{"formula": "MgZr3N", "sg": "Pmmm", "xc": "HISS", "volume [Å³ per atom]": 19}
{"formula": "NaGeSb", "sg": "R3m", "xc": "DFT-LDA", "remark": "without LO-TO splitting", "top zone-centre optical mode [1/cm]": 223}
{"formula": "Cd2AlNO2", "sg": "Cmc2_1", "xc": "GGA-PBEsol", "remark": "doubtful", "εs": 11}
{"formula": "scheelite ZrGeO4", "case": "biaxially strained by -1.5% in the (001) plane", "xc": "rigid-ion Morse (force field)", "remark": "without LO-TO splitting", "top zone-centre optical mode [1/cm]": 940, "measured": "unstrained ZrGeO4 (I41/a): highest zone-centre phonon 802 cm⁻¹ (powder, Raman spectroscopy)"}
{"formula": "AlB5P5As", "sg": "Pm", "case": "-1% [010] uniaxial strain", "xc": "HISS", "volume [Å³ per atom]": 13}
{"formula": "As2Se5", "sg": "Fdd2", "xc": "GGA-PBEsol", "remark": "without LO-TO splitting", "top zone-centre optical mode [1/cm]": 288}
{"formula": "Ni2CuIn3", "sg": "P-3m1", "xc": "r2SCAN meta-GGA", "remark": "without LO-TO splitting", "top zone-centre optical mode [1/cm]": 179}
{"formula": "Na3La2AcTe6", "sg": "C2/m", "xc": "GGA-PBEsol", "volume [Å³ per atom]": 34}
{"formula": "VIr2Ga", "sg": "Fm-3m", "xc": "r2SCAN meta-GGA", "remark": "doubtful", "density of states within about 0.2 eV of the Fermi energy [states/eV per atom]": 0.919}
{"formula": "ZnAlBO4", "sg": "I-4", "xc": "r2SCAN+D4", "orientationally averaged electronic relative permittivity εr,∞": 2.970, "orientationally averaged refractive index in the long-wavelength limit": 1.723, "extraordinary minus ordinary refractive index": -0.005}
{"formula": "Cu3P", "sg": "Pm-3m", "xc": "rev-vdW-DF2", "calculated minimum direct band gap [eV]": 0.756}
{"formula": "MnNb2O6", "sg": "C2/m", "xc": "r2SCAN meta-GGA", "remark": "doubtful", "lowest zone-center optical phonon frequency (negative if imaginary) [1/cm]": -28.57}
{"formula": "Zn3InO4", "sg": "I-42m", "xc": "HSE06 hybrid DFT", "calculated energy band gap [eV]": 0.0}
{"formula": "BaCaLaNbO6", "sg": "I-4", "xc": "r2SCAN meta-GGA", "maximum zone-centre vibrational frequency of the computational cell [1/cm]": 770.6}
{"formula": "Rb2CsKAg4S4", "sg": "C2/m", "case": "-1% biaxial strain in the (100) plane", "xc": "CHGNet 0.3.0 (machine-learned potential)", "lowest zone-center optical phonon frequency (negative if imaginary) [1/cm]": 25.99}
{"formula": "B20 PdAl", "case": "biaxially strained by -1% in the (001) plane", "xc": "PET-MAD-S 1.6 (machine-learned potential)", "volume [Å³ per atom]": 14}